DFT results

| Crystal | Space group | Case | measured | Theory | Volume [Å³ per atom] |
|---|---|---|---|---|---|
| ZrSe₃ | #63 | at a pressure of 2 GPa | ZrSe3 (P21/m) at ambient pressure: volume 23.89 Å³/atom (diffraction) | GFN1-xTB (tight binding) | 20.7 |